tungsten molybdenum selenide (WMoSe4) in Cm, at 6 GPa; PET-OMAD-S+D3(BJ) (machine-learned potential); V/N: 17.5 Å³/atom
PbSn3TeSe3 in Amm2; MACE-MPA-0 (machine-learned potential); bulk modulus B0: 34 GPa
cubic SrTiO3 in Pm-3m, +1.12% shear strain between [110] and [001]; r2SCAN; lowest Γ-point phonon frequency excluding acoustic modes (imaginary reported as negative): -94.62 1/cm; relative permittivity εr (electronic contribution, averaged over directions): 5.639; direction-averaged n(0): 2.375; vs experimental value: unstrained SrTiO3 (cubic, Pm-3m): refractive index = 2.38 (at 656.3 nm); unstrained SrTiO3 (perovskite, Pm-3m): electronic permittivity = 5.2
Ca-In-Au-Al compound CaInAuAl in Cmc21; PBEsol; V/N: 21.2 Å³/atom
Cr3Si-type Mo3Sn; r2SCAN; ν_VRH: 0.292; longitudinal acoustic velocity (polycrystalline average): 6.110 km/s; transverse sound velocity vt of the polycrystalline aggregate: 3.312 km/s; Debye characteristic temperature from elastic data: 431.6 K
cadmium tin sulfide (CdSnS2) in Amm2; rVV10; V/N: 23.9 Å³/atom
lanthanum cobalt boride (LaCo2B2) in I4/mmm, at 3 GPa; PBEsol; DOS near EF (about ±0.2 eV): 0.427 states/eV per atom; direction-averaged ωp: 3.994 eV; Drude ħω_p (ab-plane component): 3.610 eV; Drude plasma energy ħω_p along the c axis: 4.668 eV; bulk resistivity × MFP, directional mean: 13.45 10⁻¹⁶ Ω m²; basal-plane resistivity scaling figure of merit (ρ0λ): 15.93 10⁻¹⁶ Ω m²
Pb4CdSTe4 in R-3m, +1.6% biaxial strain in the (0001) plane, other dimensions held; DD-r2SCANH; calculated Eg: 1.01 eV
hafnium germanide (HfGe2) in Cmcm, -2% uniaxial strain along [001]; r2SCAN (remark: without LO-TO splitting); highest-frequency Γ mode without LO–TO splitting: 248 1/cm
Mo-Ir compound MoIr in Cmmm; PBEsol; V/N: 14.7 Å³/atom; vs experimental value: MoIr (Pmma): volume = 14.64 Å³/atom (diffraction)
TiHfTaGe6 in P2; HSE06; calculated Eg: 0.00 eV
Mg3SSe2 in Immm, +1% biaxial strain in the (001) plane; r2SCAN; V/N: 19.7 Å³/atom